Computed values

* Ga5N3P2 (space group R-3m, no. 166): DFT (r2SCAN) volume 12.1 Å³ per atom
* MnPdCuGe2 (space group I-4m2, no. 119): SevenNet-l3i5 (machine-learned potential) volume 16.2 Å³ per atom
* Ti3WPd2 (space group Cmmm, no. 65), pressure: 3 GPa: r²SCAN+SOC volume 15.3 Å³ per atom
* BaSrAlNbO6 (space group F-43m): DFT (PBEsol) volume 12.2 Å³ per atom
* In3Al2As5 (space group R3m, no. 160), pressure: 2 GPa: DFT-LDA volume 24.7 Å³ per atom
* CoPdAu2In (space group P3m1, no. 156): hybrid DFT (HSE06) (remark: not the ground state) volume 18.5 Å³ per atom
* Ge5Si3 (space group R3m, no. 160), under uniaxial strain of +1.2% in the [11-20] direction: DFT (PBEsol) volume 21.8 Å³ per atom
* LaHfTaO6 (space group P42nm, no. 102): r²SCAN+D3(BJ)-ATM volume 13.8 Å³ per atom
* K3La2TbS6 (space group C2/m, no. 12): MACE-MPA-0 (machine-learned potential) volume 28.5 Å³ per atom
* Hf2CSb (space group P63/mmc, no. 194): MS1 volume 17.0 Å³ per atom
* Ba3In2As3P (space group C2, no. 5): DFT (r2SCAN) volume 32.1 Å³ per atom
* CuAsS (space group P-3m1, no. 164): DFT-LDA volume 18.5 Å³ per atom [lab value: CuAsS (Pnma): volume 19.37 Å³/atom (diffraction)]
* Li2NaAuO (space group P4/mmm): SOGGA11 volume 14.7 Å³ per atom
* Li3N (space group Pm-3m, no. 221), under uniaxial strain of +1% in the [001] direction: PET-MAD-S 1.6 (machine-learned potential) volume 14.6 Å³ per atom [lab value: unstrained Li3N (P6/mmm): volume 11.36 Å³/atom (diffraction)]
* Sc4Ti2MgZnN2 (space group I4/mmm): r²SCAN+rVV10 volume 16.2 Å³ per atom
* Sc2HfAlC (space group P4/mmm, no. 123): DFT (r2SCAN) volume 17.9 Å³ per atom
* HfTaGa (space group P4/nmm): DFT-LDA volume 17.7 Å³ per atom
* Hf2VMoGa2 (space group P-4m2, no. 115): hybrid DFT (HSE06) volume 17.0 Å³ per atom
* Ge2P2Te5 (space group P-3m1, no. 164): BEEF-vdW volume 27.7 Å³ per atom
* BeCdGe2As4 (space group I-4, no. 82), under uniaxial strain of -1% in the [001] direction: DFT (r2SCAN) volume 22.4 Å³ per atom
* Cu2CrAlO4 (space group C2/m, no. 12): DFT (r2SCAN) volume 10.3 Å³ per atom
* chalcopyrite CdGeAs2 (space group I-42d, no. 122), under uniaxial strain of +1.5% in the [110] direction: SCAN volume 25.3 Å³ per atom
* AgAl4 (space group R-3m, no. 166): hybrid DFT (HSE06) volume 16.5 Å³ per atom
* InGa3P2As2 (space group R3m, no. 160): mBEEF volume 23.0 Å³ per atom